Calculated properties

Task: estimate the HSE06 result for WSe3O12 [C2] (uniaxially strained by -1% along [001]).
Answer: calculated energy gap 1.69 eV

Q: What does r²SCAN+rVV10 give for MnCaCl4 [P2/m]?
A: The bulk elastic modulus is 21 GPa.

Task: estimate the CHGNet 0.3.0 (machine-learned potential) result for Np [P4/nmm].
Answer: mean atomic volume 18.5 Å^3/atom
In the lab, Np (Pnma) shows a volume of 19.22 Å³/atom (diffraction).

Task: estimate the HSE06 result for MoTi3Si4 [Pmmm] ((001)-plane biaxial strain: +3%, cell clamped out of plane).
Answer: density of states within about 0.2 eV of the Fermi energy 0.314 states/eV per atom

Task: estimate the PET-OMAD-S (machine-learned potential) result for ordered BaMg0.75Cd0.25 [P4/mmm].
Answer: c44 17.12 GPa, Poisson's ratio (Voigt–Reuss–Hill average) 0.248, longitudinal wave speed c_L in a polycrystal 2.873 km s⁻¹, S-wave velocity of the polycrystalline material 1.663 km s⁻¹ and Θ_D (elastic) 163.1 K

Q: What does r²SCAN give for GaZnLiRh [Pm] (uniaxially strained by +0.75% along [001])?
A: The density of states within about 0.2 eV of the Fermi energy is 0.266 states/eV per atom, the ΔE vs. the undeformed cell is 0.332 meV per atom and the uniaxial stress σ (positive in tension) is 1.045 GPa.

Q: What does r²SCAN give for Ga2HgTe2Se2 [P1]?
A: The calculated smallest direct gap is 1.130 eV.

Q: What does PET-OMat-S (machine-learned potential) give for GaIr2Ti [I4/mmm] (uniaxially strained by -3% along [001])?
A: The ΔE vs. the undeformed cell is 6.551 meV per atom and the uniaxial stress σ (positive in tension) is -4.882 GPa.

Q: What does r²SCAN give for Al3AgY4 [Pmm2]?
A: The ΔH_f is -0.43 eV atom⁻¹.

Q: What does PBEsol give for Mn8VW3 [P3m1]?
A: The density of states within about 0.4 eV of the Fermi energy is 1.342 states/eV per atom.

Q: What does TASK give for ordered Pt2Si0.5Ge0.5 [Pmn2_1]?
A: The density of states within about 0.4 eV of the Fermi energy is 0.169 states/eV per atom.

Task: estimate the PBEsol result for SrIr2O6 [P-31m] (+2.25% uniaxial strain along [0001]).
Answer: density of states within about 0.2 eV of the Fermi energy 0.767 states/eV per atom, spin polarisation of the electronic states near the Fermi level 23.32 %, largest single-site spin moment (m_max) 0.455 Bohr magnetons, ΔE vs. the undeformed cell 0.818 meV per atom and uniaxial stress σ (positive in tension) 1.308 GPa